According to HSE06, neutral Vac_S (next to 1 Cd and 3 Zn) in trigonal CdZn₂S₂Te (P3m1, No. 156) (calculated in a cell of 24 atoms) has a computed largest gap near EF of 1.679 eV and a computed HOMO-LUMO energy gap ΔEHL of 1.679 eV.
According to HSE06, Cl_Se (site 1 of 3) in orthorhombic ordered Cd₀.₆Hg₀.₄Se (Imm2, No. 44) (doped with 20% chlorine) has a computed largest gap near EF of 0.422 eV and a computed HOMO-LUMO energy gap ΔEHL of 0.000 eV.
At the PBEsol level, neutral N_P (site 1 of 3) in tetragonal Al₃NP₂ (P4̄m2, No. 115) (calculated in a cell of 48 atoms) shows a computed largest gap near EF of 0.298 eV and a computed HOMO-LUMO energy gap ΔEHL of 0.298 eV.
According to HSE06, monoclinic ordered AgTe₀.₅S₁.₅ (Cc, No. 9) has a computed largest gap near EF of 2.458 eV and a computed HOMO-LUMO energy gap ΔEHL of 2.458 eV.
According to r2SCANh, As_Cu in wurtzite-stannite MgCu₂SiS₄ (substitution level 1/8) has a computed largest gap near EF of 2.265 eV and a computed HOMO-LUMO energy gap ΔEHL of 2.265 eV. Measurements on undoped MgCu2SiS4 (orthorhombic, Pmn21) find a band gap of 3.2 eV.
According to rSCAN, ilmenite lithium metaniobate has a computed largest gap near EF of 4.439 eV and a computed HOMO-LUMO energy gap ΔEHL of 4.439 eV. Experimentally, LiNbO3 (R3c) has an optical gap of 3.81 eV (powder, direct allowed Tauc fit, UV-Visible Tauc plot).
At the HSE06 level, neutral Va_F in trigonal InMnVF₆ (P312, No. 149) (calculated in a cell of 27 atoms) (remark: doubtful) shows a computed largest gap near EF of 2.119 eV.
According to r²SCAN, neutral Hᵢ in triclinic AgTl₂AsSe₄ (P1, No. 1) (calculated in a cell of 32 atoms) has a computed largest gap near EF of 0.736 eV and a computed HOMO-LUMO energy gap ΔEHL of 0.000 eV.
At the r²SCAN level, neutral Au_Mg in monoclinic MgAu₂O₄ (C2/c, No. 15) (calculated in a cell of 28 atoms) (remark: doubtful) shows a computed largest gap near EF of 0.550 eV.
At the LDA level, S_P (site 3 of 3) in monoclinic Ga₇AlP₃As₅ (Cm, No. 8) (substitution level 1/6) shows a computed largest gap near EF of 0.578 eV and a computed HOMO-LUMO energy gap ΔEHL of 0.000 eV.
According to PBEsol, Se substituting for S (3-fold site) in K2SrZn2S4 (C2/m) (1 in 24) has a computed largest gap near EF of 2.098 eV and a computed HOMO-LUMO energy gap ΔEHL of 2.098 eV.
According to HSE06, As_S in rhombohedral CuHfNS (R3̄m, No. 166) (substitution level 1/8) has a computed largest gap near EF of 1.019 eV and a computed HOMO-LUMO energy gap ΔEHL of 0.000 eV.
According to PBEsol, F_O (site 1 of 4) in monoclinic Tl₂CuAsO₄ (P2₁, No. 4) (doped with 12.5% fluorine) has a computed largest gap near EF of 1.317 eV and a computed HOMO-LUMO energy gap ΔEHL of 0.000 eV.
According to HSE06, rhombohedral KGdS₂ (R3̄m, No. 166) (remark: doubtful: the k-points may have missed a band edge, or a crossing of bands) has a computed largest gap near EF of 3.259 eV and a computed HOMO-LUMO energy gap ΔEHL of 3.259 eV. When KGdS2 (R-3m) is measured, the band gap is 3.76 eV (doped, band edge in photoluminescence excitation).
According to DD-RSH-CAM, C_N (site 2 of 8) in monoclinic ordered In₀.₅Al₀.₅N (Pm, No. 6) (doped with 6.25% carbon) (remark: doubtful: the run may have ended in a false, metastable or unconverged electronic or spin state) has a computed largest gap near EF of 1.063 eV, a computed HOMO-LUMO energy gap ΔEHL of 0.000 eV, a total magnetization of the cell of 0.000 μ_B and a highest spin magnetic moment among all atomic sites of 0.000 μ_B. In experiments on In0.5Al0.5N (alloy, wurtzite, P63mc), the optical gap is 2.56 eV (film, sputtered on sapphire, degenerate n-type 10^20-10^21 cm-3, Burstein-Moss shifted).
At the HSE06@PBE level, Ge_Si (site 2 of 5) in monoclinic SnSi₅C₆ (Cm, No. 8) (substitution level 1/15) shows a computed largest gap near EF of 2.904 eV and a computed HOMO-LUMO energy gap ΔEHL of 2.904 eV.
According to PBE0, Rh_Ge in zinc metagermanate ilmenite (substitution level 1/8) (remark: doubtful: the run may have ended in a false, metastable or unconverged electronic or spin state) has a computed largest gap near EF of 2.864 eV, a computed HOMO-LUMO energy gap ΔEHL of 0.000 eV and a highest spin magnetic moment among all atomic sites of 0.530 μ_B.
At the PBEsol level, a neutral Ge vacancy in a sheet of GeSb2Te4 (28-atom cell) shows a computed largest gap near EF of 0.296 eV and a computed HOMO-LUMO energy gap ΔEHL of 0.000 eV.
According to HSE06, Y4Sc2O9 (C2/m) has a computed largest gap near EF of 5.594 eV and a computed HOMO-LUMO energy gap ΔEHL of 5.594 eV.
At the HISS level, Ti_Y in 2H delafossite YCuO₂ (substitution level 1/8) (remark: doubtful) shows a computed largest gap near EF of 3.812 eV. When undoped YCuO2 (phase not stated) is measured, the optical gap is 3.5 eV.
At the PBEsol0 level, neutral Vac_Se (site 1 of 3) in orthorhombic Zn₃Se₂Te (C222, No. 21) (calculated in a cell of 24 atoms) shows a computed largest gap near EF of 2.686 eV and a computed HOMO-LUMO energy gap ΔEHL of 2.686 eV.
According to HSE06, As_Bi in tetragonal Bi₂O₂Se (bismuth oxyselenide) (I4/mmm, No. 139) (substitution level 1/18) has a computed largest gap near EF of 1.408 eV and a computed HOMO-LUMO energy gap ΔEHL of 1.408 eV.
According to HSE06, N substituting for O (site 3 of 4) in Mg6CdZnO8 (C2/m) (6.25% N) has a computed largest gap near EF of 1.587 eV, a computed HOMO-LUMO energy gap ΔEHL of 1.209 eV, a total magnetization of the cell of 1 μ_B and a highest spin magnetic moment among all atomic sites of 0.650 μ_B.
According to r2SCAN50, neutral Vac_In (site 1 of 3) in trigonal In₃Ga₄AlN₈ (P3m1, No. 156) (calculated in a cell of 48 atoms) (remark: doubtful) has a computed largest gap near EF of 3.399 eV and a computed HOMO-LUMO energy gap ΔEHL of 3.399 eV.
At the HSE06 level, hexagonal LuCuO₂ (P6₃/mmc, No. 194) shows a computed largest gap near EF of 3.852 eV and a computed HOMO-LUMO energy gap ΔEHL of 3.852 eV.
At the LAK level, neutral Vac_Ga (next to 3 As and 1 P) in monoclinic Ga₃Al₃PAs₅ (Pm, No. 6) (calculated in a cell of 24 atoms) (remark: doubtful: the moment doesn't fit the electron count, so bands are partly filled on this k-mesh) shows a computed largest gap near EF of 1.283 eV and a computed HOMO-LUMO energy gap ΔEHL of 0.000 eV.
At the PBEsol level, Cd substituting for Ag in YAgS2 (P2/m) (1 in 8) shows a computed largest gap near EF of 1.723 eV and a computed HOMO-LUMO energy gap ΔEHL of 0.000 eV.
According to HSE06, Ti_V in monoclinic Ca₃V₂O₈ (tricalcium divanadate) (C2/m, No. 12) (substitution level 1/8) has a computed largest gap near EF of 3.082 eV, a computed HOMO-LUMO energy gap ΔEHL of 2.126 eV, a total magnetization of the cell of 1 μ_B and a highest spin magnetic moment among all atomic sites of 0.777 μ_B. Experimentally, undoped Ca3V2O8 (R3c) has an optical gap of 3.5 eV (fundamental absorption boundary, optical absorption).
At the r2SCAN0 level, orthorhombic Ga₂Al₂PAs₃ (Amm2, No. 38) shows a computed largest gap near EF of 2.790 eV and a computed HOMO-LUMO energy gap ΔEHL of 2.790 eV.
According to HSE06+D3(BJ), rhombohedral YHBrI (R3m, No. 160) has a computed largest gap near EF of 4.046 eV and a computed HOMO-LUMO energy gap ΔEHL of 4.046 eV.
At the r²SCAN level, Li2SiO3 (Cmc21) shows a computed largest gap near EF of 6.124 eV and a computed HOMO-LUMO energy gap ΔEHL of 6.124 eV.
At the r2SCAN+rVV10 level, Pt substituting for Cu in CuPN2 (I-42d) (1 in 8) shows a computed largest gap near EF of 0.925 eV and a computed HOMO-LUMO energy gap ΔEHL of 0.449 eV.